Simulation summary

crystal	space group	system	experimental value	functional	result
Hf2SnGeO8	Cmm2	-	-	optB88-vdW	computed widest gap near the Fermi level 2.590 eV; computed gap between filled and empty levels 2.590 eV
In3Al2As5	I-4m2	neutral As vacancy (next to 4 In), 30-atom cell	-	HSE06 hybrid DFT	computed widest gap near the Fermi level 0.610 eV; computed gap between filled and empty levels 0.000 eV
Pt₂Sn₂S₇Te	Cm, no. 8	neutral V_S (site 1 of 5), periodic cell with 24 atoms	-	evGW0@r2SCAN	computed widest gap near the Fermi level 1.163 eV; computed gap between filled and empty levels 1.163 eV
Si	-	Mo_Si, 1-in-54 replacement	undoped Si (adamantine, Fd-3m): band gap = 1.12 eV (300 K)	B1WC	computed widest gap near the Fermi level 1.382 eV; computed gap between filled and empty levels 1.382 eV; net spin moment of the cell 2 μB; largest spin moment on one atom 1.465 μB
AlGa₄InSb₆	Pm, no. 6	neutral Ga_Sb (site 5 of 6), periodic cell with 24 atoms	-	HSE06 hybrid DFT	computed widest gap near the Fermi level 0.503 eV; computed gap between filled and empty levels 0.000 eV
Ge₅Si	P2₁, no. 4	-	-	PBE0	computed widest gap near the Fermi level 1.190 eV; computed gap between filled and empty levels 1.190 eV
MoLa₂O₆	P2₁/c, no. 14	Nb_Mo, 1-in-4 replacement	undoped MoLa2O6 (I-42m): band gap = 3.65 eV (powder, absorption edge from reflection spectrum)	GGA-PBEsol	computed widest gap near the Fermi level 2.442 eV; computed gap between filled and empty levels 0.000 eV
Ga4Al3P7	R3	-	-	r2SCAN meta-GGA	computed widest gap near the Fermi level 1.918 eV; computed gap between filled and empty levels 1.918 eV